Computed values

crystal; symmetry; case; functional; result; lab value
AlB2P3; Fmm2, orthorhombic; -; LDA; enthalpy of formation 0.16 eV atom⁻¹; -
GdN; Fm-3m; at 12 GPa; PBEsol; "cell length a 4.818 Å; mass per unit volume 10.17 g/cc; avg. NN distance rNN 2.409 Å; shortest Gd–X distance (X in the first shell) 2.409 Å; longest Gd–neighbour distance in the first coordination sphere 2.409 Å; ΔV/V -6.349 %"; "GdN (cubic, Fm-3m) at ambient pressure: density = 9.1 g/cm³ (298 K); GdN (rocksalt, Fm-3m) at ambient pressure: a = 4.998 Å"